Simulation summary

[LAK] monoclinic AlNbO4 (C2/m), -1.2% uniaxial strain along [100]: volume per atom = 12 Å³/atom
[CHGNet 0.3.0 (machine-learned potential)] CdMnTe₂ (Cmmm, orthorhombic): volume per atom = 27 Å³/atom
[GGA-PBE] TiVO4 (I-4m2) (remark: doubtful: the average over energy may be far from the value at the Fermi level itself, and can even change the other way): electronic DOS in a window of about ±0.2 eV centered on the Fermi energy = 0.549 states/eV per atom, spin polarisation in the vicinity of the Fermi level = 95.45 %
[GGA-PBEsol] HfTi₃C₂N₂ (Pmm2, orthorhombic), +3% axial strain along [010] at fixed cross-section: mean NN distance = 2.153 Å, minimum first-shell coordination distance d_min of C = 2.121 Å, distance from carbon to the furthest atom in its first coordination sphere = 2.224 Å
[GFN1-xTB (tight binding)] Mo₃WS₈ (Imm2, orthorhombic), under biaxial strain of +1% in the (010) plane (remark: doubtful: it relaxed to a cell whose proportions differ from the given one's by over 8%): effective mass of electrons = 0.80 m0
[GGA-PBEsol] Ca₂In₃As₃ (P4mm, tetragonal), -1% [110] uniaxial strain: volume per atom = 23 Å³/atom
[GGA-PBEsol] BaSrNiSbO6 (F-43m), on the lattice of BaSrNiBiO6: mean NN distance = 2.175 Å, ⟨dNN⟩ (Sb site, 6-fold coordination) = 2.038 Å
[PET-MAD-S 1.6 (machine-learned potential)] PaIr3 (Pm-3m), -2.4% biaxial strain in the (001) plane (remark: without LO-TO splitting): ω_max(Γ) = 178 cm^-1
[PET-OMat-S (machine-learned potential)] NaLi₂CuZrSe₄ (P4̄2m, tetragonal): K0 = 25 GPa
[PBE+D3(BJ)] WMo₃S₅Se₃ (Cm, monoclinic), under biaxial strain of +1.5% in the (100) plane: unit-cell parameter a = 25.20 Å, unit-cell parameter b = 3.246 Å, lattice parameter c = 5.618 Å, density ρ = 6.441 g/cm³, mean NN distance = 2.442 Å, minimum first-shell coordination distance d_min of S = 2.406 Å
[HSE06@PBE] SnSe, sheet: ionisation energy = 4.6 eV
[DFT-LDA] VSnSe₄ (P3̄m1, trigonal) (remark: doubtful: the average over energy may be far from the value at the Fermi level itself, and can even change the other way): electronic DOS in a window of about ±0.2 eV centered on the Fermi energy = 0.465 states/eV per atom
[HSE03] ZrHf₃O₈ (Cmmm, orthorhombic), same cell size and shape as ZrTi₃O₈: calculated minimum direct band gap = 5.668 eV
[PBE+D3] In₂SeS (R3m, rhombohedral): volume per atom = 28 Å³/atom
[PBE+U] Cs2Cr4O7 (Cm): largest on-site spin moment = 3.070 μ_B
[HSE] Sr₃HfTi₂O₉ (P4/mmm, tetragonal), under biaxial strain of +1.6% in the (110) plane: calculated minimum direct band gap = 3.511 eV
[rSCAN] MnTe (P63/mmc): largest on-site spin moment = 4.014 μ_B; vs measured: ordered moment = 4.8 μB (hexagonal NiAs type, for Mn, neutron diffraction)
[r²SCAN] Mn₄N (Pm3̄m, cubic): electronic DOS in a window of about ±0.2 eV centered on the Fermi energy = 0.843 states/eV per atom, spin polarisation in the vicinity of the Fermi level = -65.58 %, largest on-site spin moment = 3.900 μ_B; vs measured: ordered moment = 3.85 μB (ε, for Mn, 77 K, corner site Mn I (0,0,0), neutron diffraction)
[GGA-PBEsol] SnSiO4 (Cmmm), -0.5% biaxial strain in the (010) plane: volume per atom = 10 Å³/atom
[r²SCAN] MgMn₄S₆ (R3̄, rhombohedral): total magnetic moment per atom = 0.1 Bohr magnetons per atom
[r²SCAN] Fe₃NiB₂ (Cmcm, orthorhombic), under biaxial strain of +1% in the (001) plane: unit-cell parameter a = 7.181 Å, unit-cell parameter b = 7.338 Å, lattice parameter c = 4.148 Å, density ρ = 7.532 g/cm³, mean NN distance = 2.139 Å, minimum first-shell coordination distance d_min of Fe = 2.180 Å
[GGA-PBEsol] TaSi₅C₆ (P3m1, trigonal), under biaxial strain of -1.6% in the (112̄0) plane: electronic DOS in a window of about ±0.4 eV centered on the Fermi energy = 0.179 states/eV per atom, energy difference ΔE with respect to the unstrained lattice = 9.169 meV atom⁻¹, ⟨σ∥⟩ (tension positive) = -8.436 GPa
[DFT-LDA] KTaO2S (P4/mmm), at 10 GPa: calculated minimum direct band gap = 0.821 eV
[GGA-PBE] TaTi₃Si₂Ge₂ (Pmmm, orthorhombic), under biaxial strain of -3% in the (100) plane (remark: doubtful: the average over energy may be far from the value at the Fermi level itself, and can even change the other way): electronic DOS in a window of about ±0.2 eV centered on the Fermi energy = 0.593 states/eV per atom
[SevenNet-l3i5 (machine-learned potential)] ZrMoSe₈ (P422, tetragonal): volume per atom = 24 Å³/atom
[GGA-PBE] tetragonal SiS₂, -4.5% axial strain along [100] at fixed cross-section (remark: without LO-TO splitting): ω_max(Γ) = 541 cm^-1; vs measured: unstrained SiS2 (bulk chain structure of edge-sharing tetrahedra, Ibam): highest zone-centre phonon = 630 cm⁻¹ (Raman)
[revPBE+D3(BJ)] Ba₂PCl (R3̄m, rhombohedral), -1.6% [112̄0] uniaxial strain: volume per atom = 35 Å³/atom; vs measured: unstrained Ba2PCl (R-3m): volume = 35.15 Å³/atom (diffraction)
[GGA-PBEsol] HgZnSe₂ (P3m1, trigonal), sheared by +1.5% between the [112̄0] and [11̄00] axes: calculated Eg = 0.0 eV
[r2SCAN+D3(BJ)] LuYIn₂O₆ (Imm2, orthorhombic): calculated Eg = 2.7 eV
[PET-OMat-S (machine-learned potential)] Mn3FeSi4 (R3): volume per atom = 11 Å³/atom
[SevenNet-l3i5 (machine-learned potential)] NaBaZrTaO₆ (F4̄3m, cubic): lowest optical phonon frequency at Γ (imaginary shown as negative) = -27.04 cm^-1
[PET-OMat-S (machine-learned potential)] Hg₈SeS₄Te₃ (Cmm2, orthorhombic): formation energy from the elements = 0.2 eV atom⁻¹